First-principles data

crystal  space group  case  theory  remark  result  experimental value
BaSrRu2O6  Imm2  +3% uniaxial strain along [010]  AM05  -  near-Fermi-level density of states (DOS, window half-width ≈ 0.2 eV) 0.808 states/eV per atom; DOS spin polarization near EF 1.85 %; largest local magnetic moment (spin contribution) 0.671 Bohr magnetons  -
orthorhombic ZnCuMg2O4  No. 38  -  r2SCAN  -  net spin moment 0.1 μ_B/atom  -
monoclinic TiSiN2O  No. 9  -  PBE  doubtful: it includes the strain energy of another functional's geometry  formation energy from the elements -1.7 eV atom⁻¹  -
rhombohedral In7P5As2  No. 160  +1.5% biaxial strain parallel to (0001)  PBE+D3(BJ)  -  cell volume per atom 27 Å3/atom  -
hexagonal HgNaP  No. 186  -  r2SCAN  -  formation energy from the elements -0.3 eV atom⁻¹  -
ScAlN2  R-3m  -  PBE  -  frequency of the lowest Γ-point optical mode (negative values denote imaginary frequencies) 205.2 1/cm  -
orthorhombic SnMg14Sb  No. 38  -1.6% biaxial strain parallel to (001)  PBEsol  -  cell volume per atom 22 Å3/atom  -
rhombohedral chromium(III) sulfide (Cr2S3)  No. 148  -  PBEsol  -  theoretical minimum direct band gap 0.299 eV  band gap 0.98 eV (powder, UV-Vis absorption)
trigonal ZnCdMg2O4  No. 156  ordered P3m1 structure with 10% unlike-atom pairs  SCAN  doubtful: it includes the strain energy of another functional's geometry  relative energy vs. the P3m1 ordering with 20% heteroatomic pairs 5.007 meV per atom  -
tetragonal NbLi4O4  No. 87  +1.5% biaxial strain parallel to (001)  PBEsol  -  cell volume per atom 11 Å3/atom  -
trigonal sulfur (S)  No. 154  -  r2SCAN  -  GH 6.49 GPa; Young's modulus (Voigt–Reuss–Hill average) 16.51 GPa; C11 8.13 GPa; C12 3.21 GPa; C13 5.67 GPa  S (Fddd): Young's modulus 19.5 GPa; S (orthorhombic, Fddd): shear modulus 5.3 GPa (single crystal, 298 K, isotropic aggregate value)
rhombohedral zinc silicon nitride (ZnSiN2)  No. 160  -  PBE+D3(BJ)  -  reciprocal of the direction-averaged inverse hole effective mass 0.646 m0; GH 93.26 GPa; Young's modulus (Voigt–Reuss–Hill average) 237.9 GPa; C11 322.8 GPa; C12 108.8 GPa  -
hexagonal sodium selenide (Na2Se)  No. 194  -  HSE06@PBE  -  theoretical minimum direct band gap 1.890 eV  -
orthorhombic Ta3ZrSi4  No. 47  with the lattice vectors of NbTa3Si4  r2SCAN  -  near-Fermi-level density of states (DOS, window half-width ≈ 0.2 eV) 0.337 states/eV per atom  -
PtSSe  P-1  P-1 order with 62% unlike pairs  r2SCAN+rVV10  doubtful: it includes the strain energy of another functional's geometry  energy relative to the C2/m ordering -0.916 meV per atom  -
monoclinic AlGa2SbAs2  No. 8  -  r2SCAN  -  effective mass of electrons 0.07 m0  -